Computed values

1. Ta3V3N4 [P4mm]: PET-OMat-S (machine-learned potential) elastic stiffness constant C44 39.85 GPa, Poisson's ratio ν_H in the Hill approximation 0.354, longitudinal sound speed in the polycrystalline material 6.110 km s⁻¹, transverse acoustic velocity v_T in polycrystalline form 2.905 km s⁻¹, Debye temperature from elastic wave velocities 435.7 K
2. ZnLa2P2Te [P-6m2]: PET-OMat-S (machine-learned potential) elastic stiffness constant C44 0.54 GPa
3. bcc potassium: DFT (PBEsol) elastic stiffness constant C44 2.90 GPa, Poisson's ratio ν_H in the Hill approximation 0.343 [experiment: C44 = 1.88 GPa (single crystal), Poisson's ratio = 0.35 (bcc)]
4. NiAg4 [C2/m]: SevenNet-0 (machine-learned potential) elastic stiffness constant C44 24.29 GPa, Γ-point frequency of the computational cell's topmost phonon branch 189.4 1/cm, Poisson's ratio ν_H in the Hill approximation 0.424, longitudinal sound speed in the polycrystalline material 3.433 km s⁻¹, transverse acoustic velocity v_T in polycrystalline form 1.246 km s⁻¹, Debye temperature from elastic wave velocities 165.3 K